{"compound": "RuPt2RhAl2", "space_group": "P-4m2", "method": "HSE06", "formation energy per atom [eV/atom]": -0.19}
{"compound": "TaNbTi intermetallic", "space_group": "Imma, #74", "method": "HSE06", "θ_D^el [K]": 253.7, "lab value": "TaNbTi (alloy, Im-3m): Debye temperature 222 K (calorimetric, T³ term of normal-state heat capacity)"}